Benchmark for TaO2 (I41/a)

Lattice constant a. Measurements give 13.32 Å (diffraction). Calculations give 13.76 Å with HSE06 and 13.75 Å with r2SCAN.

Volume. In the lab it is 11.31 Å³/atom (diffraction). Calculations give 11.64 Å³/atom with r²SCAN+D3(BJ), 11.71 Å³/atom with r2SCAN, 11.99 Å³/atom with PET-OMat-S (machine-learned potential), 11.7 Å³/atom with r²SCAN+SOC, 11.96 Å³/atom with MACE-MPA-0 (machine-learned potential), 11.67 Å³/atom with HSE06, 11.46 Å³/atom with HSEsol and 11.57 Å³/atom with PBEsol.

Lattice constant c. In the lab it is 6.12 Å (diffraction). Calculations give 5.916 Å with HSE06 and 5.946 Å with r2SCAN.